Computed values

C8H18N2O4 in C2/m, at 1 GPa; r2SCAN+D3(BJ); volume: 7.5 Å³ per atom [measured: C8H18N2O4 (C2/m) at ambient pressure: volume 8.38 Å³/atom (298 K, diffraction)]
Co4ReY in F-43m; r2SCAN; formation energy: 0.10 eV per atom
Pb2Se4SnZn in P4/mmm; PBEsol; formation energy: -0.40 eV per atom
CSi7 in Pm, +3% (100) biaxial strain; PBEsol; volume: 18.1 Å³ per atom
AgLiO4Sr2 in P4/mmm; PBEsol; mean electron effective mass: 1.06 electron masses
Cu4MgMnZn2 in P4/mmm; PBEsol; net magnetic moment: 0.00 μB per atom
Cd4La3Pd4 in Immm; HSE06; calculated band gap: 0.00 eV
Ga2Mn in P4/mmm; r2SCAN; bulk modulus: 92 GPa
Ag2LiSbTe4 in I-42m; PBEsol; elastic constant C44: 10.69 GPa; Poisson's ratio (Hill average): 0.383; longitudinal speed of sound in a polycrystal: 2.800 km/s; transverse speed of sound in a polycrystal: 1.219 km/s; elastic Debye temperature: 128.9 K
AsHMgRa in P3m1; PET-MAD-S 1.6 (machine-learned potential); lowest optical phonon at the zone centre (negative if imaginary): 79.87 cm⁻¹
CoIn5La in P4/mmm; HSE06; density of states within about 0.2 eV of the Fermi level: 0.302 states/eV per atom
Ag3AuO6 in P1; MACE-MPA-0 (machine-learned potential); volume: 13.7 Å³ per atom
Pd3PtTi4 in Fmm2; r2SCAN; lattice constant a: 5.554 Å; lattice constant b: 9.174 Å; lattice constant c: 9.720 Å; density: 9.467 g/cm³; mean distance to the nearest neighbour: 2.717 Å
Cd3GeS3Te in Amm2, -1.5% biaxial strain in the (001) plane; DD-r2SCANH; calculated smallest direct gap: 2.223 eV
AlInPSb in P3m1; PBEsol; elastic Debye temperature: 263.7 K
Cu5Lu in P6/mmm; PET-OMat-S (machine-learned potential); shear modulus (Hill average): 44.69 GPa; Young's modulus (Hill average): 118.7 GPa; elastic constant C11: 172.3 GPa; elastic constant C12: 82.67 GPa; elastic constant C13: 81.93 GPa; elastic constant C33: 197.2 GPa
Ti3Rh4Ni in P4/mmm; PET-OMat-S (machine-learned potential); volume: 14.3 Å³ per atom
Si2CO6 in C222; r2SCAN; formation energy: -2.27 eV per atom
NaSbO2 in C2/c; MACE-MPA-0 (machine-learned potential); lowest optical phonon at the zone centre (negative if imaginary): 24.69 cm⁻¹
AgCr4HgSe8 in F-43m; PBEsol; calculated band gap: 0.00 eV
Al6FeGa2 in P-62m; r2SCAN+SOC; density of states within about 0.2 eV of the Fermi level: 0.262 states/eV per atom; largest spin moment on one atom: 0.794 μB; largest orbital moment on one atom, in size: 0.009 μB
TaPt3 in Pm-3m; r2SCAN; lattice constant a: 3.975 Å; density: 20.26 g/cm³; mean distance to the nearest neighbour: 2.811 Å; shortest distance from Ta to its first shell of neighbours: 2.811 Å; longest distance from Ta to its first shell of neighbours: 2.811 Å
Cu6Ir in R-3m; SevenNet-l3i5 (machine-learned potential); shear modulus (Hill average): 50.26 GPa; Young's modulus (Hill average): 137.3 GPa; elastic constant C11: 277.5 GPa; elastic constant C12: 157.7 GPa; elastic constant C13: 105.5 GPa; elastic constant C33: 251.1 GPa
V4WC4N in R-3m; r2SCAN; bulk modulus: 329 GPa
Ta3Nb2Rh in P4/mmm; PBEsol; density of states within about 0.2 eV of the Fermi level: 0.811 states/eV per atom
PbZrS3 in Pm-3m; MACE-MPA-0 (machine-learned potential); longitudinal speed of sound in a polycrystal: 4.290 km/s; transverse speed of sound in a polycrystal: 2.098 km/s; elastic Debye temperature: 240.0 K
Al2CuTi2 in I4mm, +2% (001) biaxial strain; r2SCAN; density of states within about 0.2 eV of the Fermi level: 0.603 states/eV per atom; energy relative to the unstrained cell: 6.139 meV/atom; mean in-plane stress, positive in tension: 3.466 GPa
C4H5N3O5 in P-1, external pressure of 1 GPa; PET-OMat-S+D3(BJ) (machine-learned potential); volume: 9.0 Å³ per atom [measured: C4H5N3O5 (P-1) at ambient pressure: volume 9.84 Å³/atom (170 K, diffraction)]
AlSnTa4 in I422; r2SCAN; lattice constant a: 6.424 Å; lattice constant c: 5.298 Å; density: 13.21 g/cm³; mean distance to the nearest neighbour: 2.731 Å
LuHfNO2 in Imma; WC (remark: doubtful: it includes the strain energy of another functional's geometry); formation energy: -2.72 eV per atom
CdI6K2Sn in R3; GW (G₀W₀@r2SCAN); calculated band gap: 2.42 eV
Ag4Mg5Tl in P4/mmm; PBEsol; reflectance at 589 nm: 81.12 %; refractive index at 589 nm: 1.176; extinction coefficient at 589 nm: 4.493; refractive index at 193 nm: 0.540; extinction coefficient at 193 nm: 1.357